{"compound": "beta-BiI", "space_group": "C2/m", "method": "HSE06", "computed lowest direct bandgap [eV]": 1.10, "measured": "band gap = 0.14 eV (ARPES on cleaved)"}
{"compound": "KCuZrS3", "space_group": "Cmcm", "method": "HSE06", "computed lowest direct bandgap [eV]": 1.50, "measured": "optical gap = 1.4 eV (at an unstated temperature, by diffuse reflectance, on a powder)"}
{"compound": "ZrSnN2", "space_group": "R-3m", "method": "r²SCAN", "computed lowest direct bandgap [eV]": 0.83}
{"compound": "LiBiOF2", "space_group": "P4/nmm", "method": "HSE06", "computed lowest direct bandgap [eV]": 4.98}
{"compound": "PdIBr", "space_group": "P21/c", "method": "HSE06", "computed lowest direct bandgap [eV]": 1.75}
{"compound": "Sc2Zn5Na2S9", "space_group": "No. 156", "method": "HSE06", "computed lowest direct bandgap [eV]": 3.43}
{"compound": "Y2CI2", "space_group": "R-3m", "method": "HSE06", "computed lowest direct bandgap [eV]": 1.57, "computed Eg (with SOC) [eV]": 0.91}
{"compound": "tetragonal MgSr2TeO6", "method": "HSE06", "computed lowest direct bandgap [eV]": 4.58}
{"compound": "ScLiS2", "space_group": "No. 166", "method": "HSE06", "computed lowest direct bandgap [eV]": 3.65}
{"compound": "ThPb2Se4", "space_group": "No. 122", "method": "HSE06", "computed lowest direct bandgap [eV]": 2.06, "computed Eg (with SOC) [eV]": 1.38}
{"compound": "AlCuBr4", "space_group": "No. 112", "method": "HSE06", "computed lowest direct bandgap [eV]": 4.08, "measured": "optical gap = 4.39 eV (powder, diffuse reflectance onset)"}
{"compound": "BaI4", "space_group": "No. 4", "method": "HSE06", "computed lowest direct bandgap [eV]": 2.34}
{"compound": "Hg2SnSe4", "space_group": "I-42m", "method": "HSE06", "computed lowest direct bandgap [eV]": 1.19, "volumetric mass density [g/cm3]": 6.54, "measured": "Hg2SnSe4 (thiogallate (defect chalcopyrite), I-4): density = 7.13 g/cm³ (calculated from lattice parameters, X-ray)"}
{"compound": "half-Heusler ScAuSn", "space_group": "F-43m", "method": "HSE06", "computed lowest direct bandgap [eV]": 1.72}
{"compound": "TaOCl2", "space_group": "No. 12", "method": "HSE06", "computed lowest direct bandgap [eV]": 1.91}
{"compound": "NbCsN2", "space_group": "No. 122", "method": "HSE06", "computed lowest direct bandgap [eV]": 2.76}